Simulation summary

AlB5N6 [P-62m] by GW (G₀W₀@PBE) => computed smallest direct gap 5.428 eV
RbVMnO₆ [Imma] by r2SCAN => net moment 0.11 μB per atom
YLaAl₂O₆ [P3̄m1] by LDA => mean electron mass 0.39 electron masses
YInN₂ [R3̄m] by PBEsol => elastic Debye temperature 483.9 K
WMoRu₆ [P6̄m2] by PET-OMAD-S (machine-learned potential) => elastic constant C44 127.5 GPa
MnCoNi₂ [Pmmm] by SevenNet-l3i5 (machine-learned potential) => shear modulus (Hill average) 82.11 GPa, Young's modulus (Hill average) 210.6 GPa
bcc iron [Im3̄m] by PBE => volume 11.4 Å³ per atom [measured: volume 11.78 Å³/atom (298 K, diffraction)]
SiSn [P63/mmc] by PBE => density 5.354 g/cm³, mean distance to the nearest neighbour 2.844 Å, lattice constant a 3.844 Å, lattice constant c 7.116 Å, shortest distance from Sn to another atom 2.844 Å